Formula	Symmetry	Case	Method	Remark	Result	expt.
rhombohedral AgSiSb	R3m, rhombohedral	-	vdW-DF3-opt2	-	average volume per atom 28 Å^3/atom	-
tetragonal CuBaF4	P4/mbm, tetragonal	-	PBEsol	-	average volume per atom 16 Å^3/atom	CuBaF4 (Cmc21): volume 14.46 Å³/atom (diffraction)
rhombohedral RuOs3Se8	R-3, rhombohedral	-	r²SCAN	-	ρ 10.13 g/cc; average nearest-neighbor distance ⟨dNN⟩ 2.484 Å; a-axis length 8.459 Å; c-axis lattice parameter 10.34 Å; mean bond length at the Ru site for 6-fold coordination 2.489 Å; mean bond length at the Os site for 6-fold coordination 2.485 Å	-
La2Rh	R-3m	-0.8% biaxial strain in the (0001) plane	PBEsol	doubtful: it relaxed to a cell whose proportions differ from the given one's by over 8%	theoretical electronic band gap 0.0 eV	-